* FeIn (P6/mmm): r2SCAN meta-GGA average volume per atom 18.6 Å³ per atom
* Ba2AgCuAs2 (P-6m2): r2SCAN meta-GGA average volume per atom 26.6 Å³ per atom
* Cd₅HgSe₄Te₂ (P3m1), +1.5% uniaxial strain along [11-20]: Stillinger-Weber (force field) average volume per atom 29.9 Å³ per atom
* TaNbCN (P-3m1): GAM average volume per atom 11.2 Å³ per atom
* ordered InP₀.₅As₀.₂₅Sb₀.₂₅ (P3m1), at 4 GPa: r2SCAN meta-GGA average volume per atom 27.0 Å³ per atom
* TiCo₅S₆ (P3̄1m): HSE06 hybrid DFT average volume per atom 12.7 Å³ per atom
* SrPdSi3 (I4mm): DFT (PBEsol) average volume per atom 18.2 Å³ per atom
* Li2SrO2 (P-3m1): mBEEF average volume per atom 12.0 Å³ per atom
* RbPbIrH6 (P3m1): PET-OMat-S (machine-learned potential) average volume per atom 15.7 Å³ per atom
* ordered Si₀.₅Ge₀.₂₅Sn₀.₂₅ (P3m1): DFT (PBEsol) average volume per atom 23.9 Å³ per atom
* Zr₂MnFeRu₄ (I4/mmm): DFT (PBEsol) average volume per atom 14.8 Å³ per atom
* Sn₅GeSi₃C (Cm), at 0.5 GPa: DFT (PBEsol) average volume per atom 24.4 Å³ per atom
* Zn₃SSe₂ (Cc): Stillinger-Weber (force field) average volume per atom 21.9 Å³ per atom
* beta-FeB (Pnma): r2SCAN meta-GGA average volume per atom 8.1 Å³ per atom; vs expt.: volume 8.23 Å³/atom (300 K, diffraction)
* V₇Cr (I4/mmm): DFT-LDA average volume per atom 12.3 Å³ per atom
* Ta₂Co (I4/mcm), -2% biaxial strain in the (110) plane: HSE06 hybrid DFT average volume per atom 15.0 Å³ per atom; vs expt.: unstrained Ta2Co (I4/mcm): volume 15.49 Å³/atom (diffraction)
* rock salt NaBr: PBEsol+D3(BJ) average volume per atom 24.7 Å³ per atom; vs expt.: volume 26.64 Å³/atom (diffraction)
* CaAuF5 (P-1), -0.5% biaxial strain in the (001) plane: r2SCAN meta-GGA average volume per atom 16.8 Å³ per atom
* V₅Ge (Cmmm), at 15 GPa: AM05 average volume per atom 12.2 Å³ per atom
* Ta₂WAl (P4/mmm): LAK average volume per atom 17.3 Å³ per atom
* InGa₅Sb₆ (R3): DFT (PBEsol) average volume per atom 29.5 Å³ per atom
* LuAl (Pm3̄m): DFT (PBEsol) average volume per atom 20.8 Å³ per atom
* Cd₃SeTe₂ (Imm2): r2SCAN meta-GGA average volume per atom 33.0 Å³ per atom
* CdMgSe2 (Pmc21): DFT (PBEsol) average volume per atom 27.1 Å³ per atom
* Rb₃AsSe₄ (I4̄3m): BEEF-vdW average volume per atom 37.8 Å³ per atom
* MgYAuAg (F4̄3m): mBEEF average volume per atom 20.6 Å³ per atom
* Al₂S₂Te (I4₁md): HSE06 hybrid DFT average volume per atom 25.7 Å³ per atom
* ScAg₂Ga₂ (I4/mmm): r2SCAN meta-GGA average volume per atom 18.4 Å³ per atom
* ordered YTe₀.₅Se₀.₅ (R3m), -1.5% uniaxial strain along [11-20]: PET-OMat-S (machine-learned potential) average volume per atom 26.5 Å³ per atom
* Cu₂HgI₄ (P4̄2m): PET-OMAD-S (machine-learned potential) average volume per atom 32.2 Å³ per atom; vs expt.: volume 32.40 Å³/atom (diffraction)
* CsInBr₃ (Fm3̄m): SevenNet-0 (machine-learned potential) average volume per atom 39.9 Å³ per atom
* Nb₂AlC (R3m): DFT (PBEsol) average volume per atom 14.3 Å³ per atom